Calculated properties

According to HSE06, Ga2AlP2Bi in I-4m2 (on the lattice of Ga2AlP2Sb) has a computed minimum direct band gap of 0.692 eV.

At the DD-r²SCANH level, YN in #194 (+3% shear deformation between [1$\bar{1}$00] and [11$\bar{2}$0]) shows a computed minimum direct band gap of 2.233 eV. Measurements on unstrained YN (Fm-3m) find a smallest direct gap of 1.45 eV (powder, optical absorption edge).

According to DD-PBE0, CsMg$_4$PAs$_2$ in #123 ((100) in-plane biaxial strain of -1%) has a computed minimum direct band gap of 2.120 eV.

At the LDA level, Zr2SnPtS8 in P3m1 (on the lattice of Zr2SnPtSe8) shows a computed minimum direct band gap of 1.126 eV.

At the N12-SX level, HP1-SiS$_2$ in #14 shows a computed minimum direct band gap of 4.570 eV.

At the HSE06+D3(BJ) level, Ag2ZrCl6 in R-3 (+2% biaxial strain in the (0001) plane, other dimensions held) shows a computed minimum direct band gap of 4.244 eV, a total energy per atom referenced to zero strain of 2.946 meV atom⁻¹ and a direction-averaged in-plane stress σ$_{ip}$ (positive for tension) of 0.927 GPa.

According to HSE06, Ga4BSb5 in I-4 has a computed minimum direct band gap of 1.141 eV.

According to WC, Zn$_5$S$_4$Te in #160 has a computed minimum direct band gap of 0.194 eV.

At the HISS level, ilmenite-type ZnSiO$_3$ shows a computed minimum direct band gap of 7.401 eV.

According to HSE06, α-PbO2 in Pbcn (+2.4% shear strain between [001] and [100]) has a computed minimum direct band gap of 0.366 eV, a total energy per atom referenced to zero strain of 1.412 meV atom⁻¹ and a shear stress τ of 1.403 GPa.

At the HSE06 level, Pb$_3$MgS$_2$Se$_2$ in #166 (with the lattice vectors of Pb$_3$CdS$_2$Se$_2$) shows a computed minimum direct band gap of 1.095 eV.

At the LDA (VWN) level, CsRbMg$_2$P$_2$ in #99 shows a computed minimum direct band gap of 1.321 eV.